Cu$_{3}$Mn$_{2}$ (I4/mmm)
functional: DFT-PBEsol
remark: not the ground state
volume: 12 Å³/atom

87R-carborundum, biaxially strained by +1.2% in the (11$\bar{2}$0) plane
functional: DFT-r2SCAN
volume: 11 Å³/atom
observed: unstrained SiC (R3m): volume = 10.34 Å³/atom (diffraction)

CaZrP2O8 (C2/m)
functional: DFT-HSE06
volume: 13 Å³/atom

Ti2Cu3 (P4/nmm), +2.4% biaxial strain in the (001) plane
functional: DFT-HSE06
volume: 14 Å³/atom
observed: unstrained Ti2Cu3 (P4/nmm): volume = 13.67 Å³/atom (diffraction)

HI$_{2}$Lu (P6$_{3}$/mmc), +0.8% strain applied along the [11$\bar{2}$0] axis
functional: HSE06+D3
remark: doubtful: the cell may not be fully relaxed
volume: 26 Å³/atom

AsW (Cmcm), biaxially strained by -3% in the (001) plane
functional: DFT-PBEsol
volume: 15 Å³/atom

LaLu5IrSe2 (Amm2)
functional: DFT-PBEsol
volume: 23 Å³/atom

titanium(IV) oxide (P6$_{2}$22)
functional: DFT-r2SCAN
volume: 20 Å³/atom
observed: TiO2 (P42/mnm): volume = 10.40 Å³/atom (diffraction)

Co$_{3}$Ni$_{2}$PtW$_{2}$ (Pmm2), -1.5% strain applied along the [001] axis
functional: PET-OMat-S (machine-learned potential)
volume: 12 Å³/atom

NbMo (R-3m)
functional: DFT-PBEsol
volume: 17 Å³/atom

Nb3Cr3Ge2 (R32)
functional: PET-OMat-S (machine-learned potential)
volume: 15 Å³/atom

BiInSe$_{2}$Te (R$\bar{3}$m)
functional: r²SCAN+D3(BJ)
volume: 29 Å³/atom